Calculated properties

Crystal, Space group, System, Theory, Remark, Result, experiment
Ag₂CuAl₂V₃O₁₂, C2/c, -, HSE06, -, calculated Eg (direct) 2.06 eV; calculated electronic band gap Eg with SOC included 2.03 eV, -
bismuth indium fluoride (BiInF₈), Cmmm, (010) face, r2SCAN+rVV10, -, ionization potential (semilocal DFT) 10.26 eV; electron affinity (semilocal DFT) 8.49 eV, -
Sr₄Pb₄FeAl₃V₄O₂₄, P4̄3m, -, r²SCAN, -, maximum local magnetic moment 3.83 μ_B; spontaneous magnetization 0.00 T; min(E_non-FM) − EFM -44 meV per magnetic atom, -
Pt₅Cu intermetallic, Cmmm, -, r²SCAN, -, shear modulus of elasticity 79 GPa; elastic modulus (E) 215 GPa, -
Mg3ZnTe4, I-42m, -, r²SCAN, -, formation energy from the elements -0.93 eV atom⁻¹, -
TlPb15Te16, Im-3m, -, r²SCAN, -, ρ 7.98 g/cm^3; energy above the convex hull of competing phases 9 meV/atom; cohesive energy 3.00 eV atom⁻¹; density of states at the Fermi level 0.22 per eV per atom, -
thallium zirconium sulfide (Tl₄ZrS₄), P1̄, -, HSE06, -, calculated Eg (direct) 2.13 eV, -
iron titanium tin oxide (FeTi₅Sn₂O₁₆), C2/m, -, r2SCAN+U, -, ρ 5.03 g/cm^3, -
palladium zinc arsenide (Pd₃₈Zn₆As), Amm2, -, r²SCAN, the magnetic order is undecided, maximum local magnetic moment 0.40 μ_B; spontaneous magnetization 0.10 T; abs((N_↑ − N_↓)/(N_↑ + N_↓)) at EF 35 %, -
Sc₂B₃C (111) surface, Cmcm, -, r²SCAN, -, surface energy γ 1.92 J/m2, -
scandium tin nitride (Sc₇Sn₂N₆), P6₃/mmc, -, r2SCAN+rVV10, -, ρ 5.13 g/cm^3; energy above the convex hull of competing phases 38 meV/atom; cohesive energy 6.22 eV atom⁻¹; density of states at the Fermi level 0.25 per eV per atom, -
bismuth sesquioxide, Pbcn, temperature: 300, r²SCAN, -, "maximum directional lattice thermal conductivity at 300 K from the Boltzmann transport equation with r2SCAN 3.26 W/m-K; mean κ_lat at 300 K with no phonon–isotope scattering (r2SCAN phonon BTE) 2.55 W/m-K; proportion of heat-carrying phonon scattering due to four-phonon interactions in an r2SCAN BTE calculation at 300 K 7.4 %; MFP below which phonons contribute 50% of κ_lat at 300 K (r²SCAN, BTE) 22.3 nm; phononic thermal conductivity κph parallel to the crystallographic a axis at 300 K from the BTE at the r2SCAN level 3.26 W/m-K; r2SCAN lattice thermal conductivity κL in the b direction at 300 K from the phonon Boltzmann equation 1.40 W/m-K", -
Na₂BaSr₆Si₂S₇, P2₁/m, -, r2SCANh, -, formation energy from the elements -1.92 eV atom⁻¹, -
calcium nickel oxide (CaNi₂O₄), Fddd, (113) face, r²SCAN, -, VBM depth below vacuum 5.21 eV, -
diyttrium trisulfide, R3̄m, -, r2SCAN+D4, -, mean atomic volume 25.6 A^3/atom, "Y2S3 (P21/m): volume = 23.57 Å³/atom (293 K, diffraction)"
MnFe₆Ga₆ intermetallic, Immm, -, r²SCAN, -, net spin moment 1.31 Bohr magnetons per atom, -